Simulation summary

Task: estimate the HSE result for α-BiB₃O₆ (space group C2).
Answer: high-frequency dielectric constant 3.08
In experiments on BiB3O6 (C2), the electronic permittivity is 3.3 (monoclinic, single crystal, along c, 300 K, polarized IR reflectivity).